With DFT-HSE06, we obtain for olivine-type Mg2GeS4 an optical dielectric constant of 4.81, a refractive index of 2.19, a linear birefringence of 0.135, a sub-bandgap reflectance of 0.140 and an electronic polarizability of 19.3 Å³ per formula unit.
Calculations on SnBa2Te2S2 (space group P2_1/m) with r2SCAN and r2SCAN+rVV10 yield an optical dielectric constant of 6.15, a lattice contribution to the permittivity ε_latt of 6.62, a refractive index of 2.48, a linear birefringence of 0.263, a sub-bandgap reflectance of 0.181 and an electronic polarizability of 35.1 Å³ per formula unit.
With DFT-r2SCAN, we obtain for Lu(SeO3)Cl (space group Pnma) an optical dielectric constant of 3.27, a lattice contribution to the permittivity ε_latt of 5.12, a refractive index of 1.81, a linear birefringence of 0.098, a sub-bandgap reflectance of 0.083 and an electronic polarizability of 11.0 Å³ per formula unit.
Calculations on Nb4Ag2O11 (space group R-3c) with DFT-HSE06 yield an optical dielectric constant of 5.77, a refractive index of 2.40, a linear birefringence of 0.107, a sub-bandgap reflectance of 0.170 and an electronic polarizability of 30.2 Å³ per formula unit.
With DFT-r2SCAN, we obtain for AlBeNa3Si2O8 (space group P2_12_12) an optical dielectric constant of 2.39, a lattice contribution to the permittivity ε_latt of 3.32, a refractive index of 1.55, a linear birefringence of 0.005, a sub-bandgap reflectance of 0.046 and an electronic polarizability of 13.5 Å³ per formula unit.
With r2SCAN and r2SCAN+rVV10, we obtain for skutterudite Ir2Sn3Te3 (space group R-3) an optical dielectric constant of 16.1, a lattice contribution to the permittivity ε_latt of 6.15, a refractive index of 4.01, a linear birefringence of 0.006, a sub-bandgap reflectance of 0.361 and an electronic polarizability of 40.9 Å³ per formula unit.
Calculations on ZrGa2Ba3O8 (space group P-3m1) with DFT-r2SCAN (remark: has imaginary modes) yield an optical dielectric constant of 3.86, a refractive index of 1.96, a linear birefringence of 0.071, a sub-bandgap reflectance of 0.106, an electronic polarizability of 25.6 Å³ per formula unit and a frequency of the highest polar LO mode of 821 cm^-1.
Calculations on Cs2TeOF4 (space group Cmcm) with DFT-r2SCAN yield an optical dielectric constant of 2.44, a lattice contribution to the permittivity ε_latt of 5.47, a refractive index of 1.56, a linear birefringence of 0.044, a sub-bandgap reflectance of 0.048 and an electronic polarizability of 13.6 Å³ per formula unit.
Calculations on TiMo(PO4)3 (space group R3c) with r2SCAN+U and HSE06 (remark: has imaginary modes) yield an optical dielectric constant of 3.54, a refractive index of 1.88, a linear birefringence of 0.061, a sub-bandgap reflectance of 0.094, an electronic polarizability of 25.2 Å³ per formula unit and a frequency of the highest polar LO mode of 1263 cm^-1.
With r2SCAN+U and HSE06, we obtain for MnCoP2O7 (space group P1) an optical dielectric constant of 2.99, a lattice contribution to the permittivity ε_latt of 6.29, a refractive index of 1.73, a linear birefringence of 0.022, a sub-bandgap reflectance of 0.071 and an electronic polarizability of 11.7 Å³ per formula unit.
Calculations on TbKS2 (space group R-3m) with DFT-HSE06 yield an optical dielectric constant of 4.38, a refractive index of 2.09, a linear birefringence of 0.238, a sub-bandgap reflectance of 0.125 and an electronic polarizability of 13.0 Å³ per formula unit.
When CsSbF6 (R-3) is measured, the refractive index is 1.4 (powder, at 589 nm, in the basal plane, grain immersion in white light). With DFT-HSE06, we obtain for CsSbF6 (space group R-3) an optical dielectric constant of 2.00, a refractive index of 1.41, a linear birefringence of 0.012, a sub-bandgap reflectance of 0.029 and an electronic polarizability of 8.63 Å³ per formula unit.